First-principles data

Formula & Space group & Theory & Result & measured \\
\hline
villiaumite (sodium fluoride) & - & r²SCAN+D3 & bulk modulus 58 GPa & bulk modulus = 48.53 GPa (rock salt, 295 K, adiabatic, from single-crystal constants, ultrasonic pulse) \\
rock-salt tin telluride & No. 225 & RPBE & lattice constant a 6.486 Å & a = 6.303 Å (rock salt, 300 K) \\
YbAgGe & No. 189 & r²SCAN+rVV10 & lattice constant a 7.060 Å; lattice constant c 4.220 Å & a = 7.052, c = 4.139 Å (diffraction) \\
RbBa2P5O15 & Pc & LAK & formation energy -2.69 eV per atom & - \\